DFT results

Compound, Space group, Case, Theory, "Speed of sound (longitudinal, polycrystalline) [km/s]", S-wave velocity of the polycrystalline material [km/s], Debye temperature (elastic) [K], observed
Heusler Ru2TiSn, Fm-3m, on the lattice of Ru2FeSn, MACE-MPA-0 (machine-learned potential), 6.344, 3.479, 466.2, -
ZrTaCl6 (zirconium tantalum chloride), Fm-3m, -, SevenNet-0 (machine-learned potential), 4.265, 2.435, 258.5, -
rock-salt SnS, Fm-3m, -, DFT (r2SCAN), 4.494, 2.555, 291.1, "SnS (Pnma): longitudinal speed of sound = 3715 m/s (ultrasonic pulse echo), transverse speed of sound = 1701 m/s (ultrasonic pulse echo), Debye temperature = 190 K (effective lattice temperature seen by Sn, high-temperature region, 119Sn Mössbauer recoil-free fraction)"
rock salt SnAs, -, -, PET-OMat-S (machine-learned potential), 4.205, 2.414, 275.4, Debye temperature = 235 K (calorimetric)
rock salt LaSe, Fm-3m, -, CHGNet 0.3.0 (machine-learned potential), 3.927, 1.748, 192.2, "Debye temperature = 231 K (NaCl type, calorimetric, from specific heat at helium temperatures)"
bcc Fe, Im-3m, -, EAM (force field), 5.893, 3.194, 466.5, "longitudinal speed of sound = 6 km/s (298 K, isotropic average from elastic moduli), transverse speed of sound = 3.24 km/s (polycrystal, 295 K), Debye temperature = 470 K (α)"
BaAl2 intermetallic, Fd-3m, -, SevenNet-l3i5 (machine-learned potential), 4.146, 2.099, 235.9, -
L12 In3Y, -, -, PET-OMAD-S (machine-learned potential), 3.624, 1.980, 228.7, -
LiCNi3, Pm-3m, -, PET-OMat-S (machine-learned potential), 6.426, 3.219, 491.5, -
CdPbO3 (cadmium lead oxide), Pm-3m, -, MACE-MPA-0 (machine-learned potential), 4.081, 1.926, 263.1, -
In2O, Pn-3m, -, CHGNet 0.3.0 (machine-learned potential), 2.841, 0.611, 73.36, -
L10 FeNi, -, -, DFT-LDA, 6.635, 3.583, 545.8, "FeNi (alloy, Fm-3m): Debye temperature = 419 K (from elastic constants, from low-temperature single-crystal elastic constants)"